In the lab, BN (hexagonal (layered), P63/mmc) shows a smallest direct gap of 6.42 eV (film, 300 K, photocurrent excitation spectroscopy). With DFT-LDA, we obtain for wurtzite boron nitride (under uniaxial strain of +3% in the [11-20] direction) a calculated lowest direct band-gap energy E_dir of 7.683 eV.